First-principles data

Pd2Co5Fe7 in P4/mmm, no. 123, Ir at the Co position (13-fold site), 20% Ir / PBEsol / a 2.720 Å / lattice parameter c 22.52 Å / average bond length at the dopant site (13 nearest neighbors) 2.684 Å / relative change in volume per atom 2.180 %
CrW3 in Fm-3m, no. 225 / r2SCAN / a 6.202 Å
HfO2 in Pbcn / HSE06 / a 4.905 Å / unit-cell parameter b 5.742 Å / lattice parameter c 5.231 Å / mass per unit volume 9.488 g/cm3 / mean NN distance 2.041 Å / shortest nearest-neighbor distance 2.041 Å; vs experimental value: HfO2 (phase not stated): density = 10.01 g/cm³
ZnPS3 in R-3, no. 148 / r²SCAN+D3(BJ) / a 5.937 Å / lattice parameter c 19.22 Å
lutetium oxybromide (LuOBr) in R-3m, no. 166 / HSE06+D3 / a 3.751 Å / lattice parameter c 29.90 Å / mass per unit volume 7.409 g/cm3 / mean NN distance 2.450 Å / mean interlayer distance 9.966 Å
Bi3Ca5O12 in P-62m, no. 189 / r2SCAN / a 9.695 Å / lattice parameter c 3.401 Å
ordered Sc0.375In0.125Al0.5N in Pm, no. 6 / r2SCAN / a 7.754 Å / unit-cell parameter b 3.296 Å / lattice parameter c 7.794 Å / interaxial angle β in the conventional cell 96.65 °
ZrTe5 in Cmcm / r²SCAN+rVV10 / a 4.014 Å / unit-cell parameter b 14.80 Å / lattice parameter c 13.77 Å / mass per unit volume 5.922 g/cm3 / mean NN distance 2.888 Å / average distance between Zr and its 8 nearest neighbours 2.980 Å; vs experimental value: a = 3.98, b = 14.5, c = 13.72 Å (orthorhombic Cmcm, earlier experimental structure determination, on the paper's own axes), density = 6.079 g/cm³ (298 K, pycnometry)
Ga5InN5As in Cm, no. 8, Sn at the Ga position (site 2 of 5), 1 in 15 / r2SCAN / a 12.66 Å / unit-cell parameter b 3.408 Å / lattice parameter c 8.079 Å / average bond length at the dopant site (3 nearest neighbors) 2.172 Å / relative change in volume per atom 2.064 %
ordered In0.5Al0.5Se in Cc, no. 9 / PBEsol / a 9.688 Å / unit-cell parameter b 8.696 Å / lattice parameter c 6.432 Å
Al2Zr5Sb in Fmmm, no. 69 / r2SCAN / a 10.38 Å / unit-cell parameter b 10.38 Å / lattice parameter c 12.57 Å
Al5Ni2Co2Ru in Cm, no. 8, Ag at the Co position (14-fold site), 1 in 6 / PBEsol / a 7.098 Å / unit-cell parameter b 4.093 Å / lattice parameter c 8.696 Å / average bond length at the dopant site (14 nearest neighbors) 2.732 Å / relative change in volume per atom 2.288 %
BiRb2CsF6 in R3, no. 146, Sb at the Bi position, 1 in 4 / PBEsol / a 6.872 Å / lattice parameter c 16.93 Å / average bond length at the dopant site (6 nearest neighbors) 2.204 Å / relative change in volume per atom -1.304 %
Cu2RuY8 in C2/m, no. 12 / r2SCAN / a 17.32 Å / unit-cell parameter b 5.143 Å / lattice parameter c 6.692 Å / mass per unit volume 5.497 g/cm3 / mean NN distance 2.785 Å / interaxial angle β in the conventional cell 107.8 °
chalcopyrite magnesium silicon phosphide, Sb at the Mg position, 1 in 16 / r2SCAN / a 5.780 Å / lattice parameter c 10.04 Å / average bond length at the dopant site (4 nearest neighbors) 2.715 Å / relative change in volume per atom 0.555 %
cation-ordered rock-salt lithium orthoniobate / HSE06 / a 8.389 Å; vs experimental value: a = 8.412 Å (295 K, diffraction)
InLa2SrN in P2/m, no. 10, Fe at the In position, 1 in 6 / r2SCAN / a 5.160 Å / unit-cell parameter b 5.037 Å / lattice parameter c 5.371 Å / average bond length at the dopant site (12 nearest neighbors) 3.338 Å / relative change in volume per atom 0.765 %
CoCuSnBi in P3m1 / r2SCAN / a 4.085 Å / lattice parameter c 5.168 Å
Ni9Fe2Mn in Cmmm, no. 65, Ag at the Ni position (site 4 of 4), 5.56% Ag / r2SCAN / a 5.046 Å / unit-cell parameter b 15.19 Å / lattice parameter c 3.527 Å / average bond length at the dopant site (12 nearest neighbors) 2.581 Å / relative change in volume per atom 2.751 %
Ti7As2S2 in Imm2, no. 44 / r2SCAN / a 3.357 Å / unit-cell parameter b 12.97 Å / lattice parameter c 7.733 Å
Ga7P3As3Sb in Cm, no. 8 / r2SCAN / a 6.905 Å / unit-cell parameter b 3.989 Å / lattice parameter c 22.95 Å
Bi2Sr2O7 in Imma, no. 74, Sb at the Bi position (site 1 of 2), 1 in 8 / HSE06 / a 7.735 Å / unit-cell parameter b 10.73 Å / lattice parameter c 7.855 Å / average bond length at the dopant site (6 nearest neighbors) 2.000 Å / relative change in volume per atom -1.184 %
RhRb3H6 in Fm-3m, no. 225, Sr at the Rb position (6-fold site), 1 in 12 / r2SCAN / a 8.649 Å / average bond length at the dopant site (6 nearest neighbors) 2.600 Å / relative change in volume per atom -1.597 %
GeBiTe3 in P-1, As substituting for Ge, 1 in 6 / r2SCAN / a 4.330 Å / unit-cell parameter b 6.186 Å / lattice parameter c 12.24 Å / average bond length at the dopant site (6 nearest neighbors) 3.033 Å / relative change in volume per atom 1.054 %